First-principles data

| formula | space group | system | theory | remark | result | measured |
|---|---|---|---|---|---|---|
| zircon LuVO<sub>4</sub> | - | uniaxial [001] strain of +4.5% | PBE | - | softest optical mode frequency at q = 0 (negative if unstable) 77.73 cm^-1 | - |
| Ga<sub>5</sub>AlP<sub>6</sub> | Cm | - | HSE06@PBE | - | theoretical energy gap 2.23 eV | - |
| Mn3FePd3Ni | Imm2 | +1.5% uniaxial strain along [100] | PBE | not the ground state | magnetization M 2.05 μ_B/atom | - |
| YGaAlN3 | P21 | +2.4% uniaxial strain along [010] | HSE06@PBE | - | theoretical energy gap 3.96 eV | - |
| SbNb2BiO10 | Pm | - | r²SCAN | - | density ρ 5.743 g cm⁻³; mean distance to the closest neighbouring atom 1.943 angstrom; lattice parameter a 3.875 angstrom; b-axis lattice constant 3.846 angstrom; c 13.18 angstrom; β angle of the conventional unit cell 95.40 deg | - |
| NiO | R-3m | - | PBEsol | - | stiffness matrix element C44 103.1 GPa; largest single-site spin moment (m<sub>max</sub>) 1.263 μB; Poisson's ratio (Hill) 0.346; polycrystalline P-wave velocity 6.784 km/s; transverse wave speed c<sub>T</sub> in a polycrystalline solid 3.294 km/s; Debye characteristic temperature from elastic data 535.0 K | ordered moment = 1.8 μB (NaCl type, rhombohedrally distorted, for Ni), Poisson's ratio = 0.28 (single crystal, 298 K, Voigt-Reuss-Hill average of measured pseudocubic elastic constants), longitudinal speed of sound = 6.58 km/s (trigonal, single crystal, 296 K, Hill average from single-crystal constants, ultrasonic pulse), transverse speed of sound = 3.614 km/s (trigonal, single crystal, 300 K, Hill average from single-crystal constants, ultrasonic pulse), Debye temperature = 579.2 K (trigonal, single crystal, 296 K, from elastic constants, ultrasonic pulse) |
| rock-salt YAs | Fm-3m | -0.75% uniaxial strain along [001] | PBE | - | average volume per atom 24.6 Å³/atom | unstrained YAs (Fm-3m): volume = 24.21 Å³/atom (diffraction) |
| ordered FeGa<sub>1.5</sub>Al<sub>1.5</sub> | P2/m | (001)-plane biaxial strain: +1.5% | PET-OMat-S (machine-learned potential) | - | E(ε) − E(0) 4.127 meV/atom; mean in-plane stress σ<sub>∥</sub> (positive = tensile) 2.715 GPa | - |
| Ti3NbB4 | Pm | -3.6% biaxial strain in the (010) plane, other dimensions held | r²SCAN | - | N(E) within ~0.2 eV of E<sub>F</sub> 0.402 states/eV per atom | - |
| MnCoB<sub>2</sub> | Pmn2<sub>1</sub> | uniaxial [001] strain of -2.4% | CHGNet 0.3.0 (machine-learned potential) | - | average volume per atom 8.0 Å³/atom | - |
| Cu<sub>3</sub>In<sub>2</sub>AlO<sub>6</sub> | P-3m1 | - | SevenNet-l3i5 (machine-learned potential) | - | G<sub>VRH</sub> 41.31 GPa; VRH Young's modulus 113.0 GPa; stiffness matrix element C11 173.1 GPa; stiffness matrix element C12 96.36 GPa; stiffness matrix element C13 107.9 GPa; stiffness matrix element C33 407.6 GPa | - |
| ordered Mg<sub>0.5</sub>Cd<sub>0.5</sub>S | P3m1 | under 2 GPa | HSE06 | - | theoretical energy gap 3.32 eV | - |
| ordered PtPdGe<sub>0.5</sub>Si<sub>0.5</sub> | Cm | uniaxial [010] strain of +1.2% | r²SCAN | - | average volume per atom 16.0 Å³/atom | - |
| LuCu<sub>4</sub>Al<sub>8</sub> | I4/mmm | - | RPBE | doubtful: it includes the strain energy of another functional's geometry | E<sub>f</sub> -0.26 eV/atom | - |
| cinnabar-type HgSe | - | (10-10)-plane biaxial strain: +4.5% | PBEsol | without LO-TO splitting | highest Γ-point phonon frequency 214 cm^-1 | unstrained HgSe (F-43m): highest zone-centre phonon = 132 cm⁻¹ (far-infrared reflectivity) |
| 4H-CdTe | P63mc | - | PBEsol | - | density ρ 5.822 g cm⁻³; mean distance to the closest neighbouring atom 2.811 angstrom; lattice parameter a 4.589 angstrom; c 15.01 angstrom; mean distance between the cadmium site and the 4 closest atoms 2.812 angstrom | CdTe (F-43m): density = 5.9 g/cm³ (298 K) |
| Ga<sub>4</sub>As<sub>3</sub>Bi | Pmm2 | under 2 GPa | CHGNet 0.3.0 (machine-learned potential) | - | average volume per atom 24.7 Å³/atom | - |
| ZrCo<sub>3</sub>B<sub>2</sub> | P6/mmm | uniaxial [11-20] strain of +2% | PBE | doubtful | E(ε) − E(0) 3.316 meV/atom | - |
| GeSi<sub>2</sub>N<sub>4</sub> | Pm | -3% equibiaxial strain in (100), other strain components zero | GFN1-xTB (tight binding) | - | direction-averaged hole mass m<sub>h</sub> (harmonic mean) 1.953 m_0; E(ε) − E(0) 28.75 meV/atom; mean in-plane stress σ<sub>∥</sub> (positive = tensile) -13.78 GPa | - |
| RuNbO<sub>4</sub> | Cmmm | - | PBEsol | - | average volume per atom 11.0 Å³/atom | - |
| Cu<sub>2</sub>ZrP<sub>2</sub> | P-3m1 | - | PBEsol+SOC | - | theoretical energy gap 0.00 eV | - |
| ordered Sn<sub>0.25</sub>Si<sub>1.25</sub>Ge<sub>0.5</sub>C | P3m1 | - | PET-OMAD-S (machine-learned potential) | - | stiffness matrix element C44 58.53 GPa | - |
| TiSiO4 | F-43m | - | r²SCAN | - | maximum zone-centre vibrational frequency of the computational cell 1161 cm^-1 | - |
| Co<sub>3</sub>PtSi<sub>4</sub> | R3 | - | GFN1-xTB (tight binding) | - | average volume per atom 12.6 Å³/atom | - |